According to DFT-PBEsol, Cs₂SnGeBr₄Cl₂ (#47) has a formation energy of -1.33 eV per atom.
At the DFT-PBEsol level, Sn2Si4C5Ge (Cm) shows a formation energy of 0.38 eV per atom.
At the SevenNet-0 (machine-learned potential) level, Ba₄HfZrSi₄O₁₆ (#75) shows a formation energy of -3.11 eV per atom.
According to DFT-PBE, Li₂TaNbO₆ (#5) (remark: doubtful: it includes the strain energy of another functional's geometry) has a formation energy of -2.62 eV per atom.
At the DFT-PBE level, a sheet of InSb3Se4S2 (remark: doubtful: it includes the strain energy of another functional's geometry) shows a formation energy of -0.32 eV per atom.
At the DFT-PBE level, TaWCN (#8) shows a formation energy of -0.59 eV per atom.
According to DFT-PBEsol, Ge₂Sb₂Te₅ (GST225) (#8) has a formation energy of -0.06 eV per atom. As measured, Ge2Sb2Te5 (layered tetradymite-like, P-3m1) has a formation enthalpy of -96.16 kJ/mol (298 K, silver-saturated, extrapolated from 455-505 K, EMF of galvanic cells).
According to PET-OMat-S (machine-learned potential), a sheet of SnGeSe4 has a formation energy of -0.22 eV per atom.
At the DFT-PBE level, MnFe₆ (#12) (remark: doubtful) shows a formation energy of 0.10 eV per atom.
According to MACE-MPA-0 (machine-learned potential), In₃GaPAs₂Sb (#6) has a formation energy of -0.22 eV per atom.
According to DFT-PBEsol, GdY₂N₃ (#164) has a formation energy of -1.84 eV per atom.
At the DFT-PBE level, wolframite-type scandium orthotantalate shows a formation energy of -3.19 eV per atom.
At the DFT-PBE level, hexagonal tripotassium antimonide (remark: doubtful: it includes the strain energy of another functional's geometry) shows a formation energy of -0.41 eV per atom. Experimentally, it has a formation enthalpy of -188 kJ/mol, or -0.487 eV/atom (hexagonal DO18, 298 K).
According to optB88-vdW, NiSnAs2 (R3m) (remark: doubtful: it includes the strain energy of another functional's geometry) has a formation energy of -0.01 eV per atom.
At the DFT-PBE level, 4H-SiC (P63mc) shows a formation energy of -0.27 eV per atom. As measured, it has a formation enthalpy of -66.6 kJ/mol (4H).
At the PBE+D2 level, beta-gallium mononitride (remark: doubtful: it includes the strain energy of another functional's geometry) shows a formation energy of -0.60 eV per atom. As measured, GaN (P63mc) has a formation enthalpy of -130 kJ/mol, or -0.67 eV per atom (a quantity whose measured values have been debated).
According to DFT-PBE, Si₃C₂Sn (#156) has a formation energy of 0.53 eV per atom.
At the DFT-r2SCAN level, TiSn₂S₆ (#12) (remark: doubtful: it includes the strain energy of another functional's geometry) shows a formation energy of -0.78 eV per atom.
At the PET-OMat-S (machine-learned potential) level, Ni3In2Sb2 (C2/m) shows a formation energy of -0.17 eV per atom.
At the MACE-MPA-0 (machine-learned potential) level, M-yttrium orthotantalate (#15) shows a formation energy of -3.43 eV per atom. When YTaO4 (C2/c) is measured, the formation enthalpy is -2067 kJ/mol (powder, 298 K, oxide melt solution calorimetry).
At the MACE-MPA-0+D3(BJ) (machine-learned potential) level, Hf2SSe3 (Pm) shows a formation energy of -1.46 eV per atom.
At the DFT-PBEsol level, a 2D form of Ge₂SeS (remark: doubtful: it includes the strain energy of another functional's geometry) shows a formation energy of -0.19 eV per atom.
According to PET-OMat-S (machine-learned potential), Ni₂InSb (#31) has a formation energy of -0.14 eV per atom.
At the DFT-PBEsol level, CdSnAs₂ (cadmium tin diarsenide) (#166) shows a formation energy of -0.01 eV per atom. Experimentally, CdSnAs2 (I-42d) has a formation enthalpy of -60.7 kJ/mol.
According to DFT-PBEsol, SnSiGe₂O₈ (#47) has a formation energy of -1.92 eV per atom.
At the DFT-r2SCAN level, MnSi₂ (manganese disilicide) (#140) (remark: doubtful: it includes the strain energy of another functional's geometry) shows a formation energy of -0.04 eV per atom.
At the DFT-PBEsol level, antiferroelectric orthorhombic lead hafnium oxide shows a formation energy of -2.58 eV per atom.
At the PBE+D4 level, NaLiAg8Cl10 (P-1) shows a formation energy of -0.79 eV per atom.
According to SevenNet-0 (machine-learned potential), Re₂RuPtSi₂ (#31) has a formation energy of -0.27 eV per atom.
At the DFT-PBE level, PtNiAl₂ (#31) shows a formation energy of -0.76 eV per atom.
At the DFT-PBEsol level, Sc₃AlIn₂N₆ (#12) shows a formation energy of -1.12 eV per atom.
At the DFT-PBE level, AlGa₇P₇Sb (#8) shows a formation energy of -0.36 eV per atom.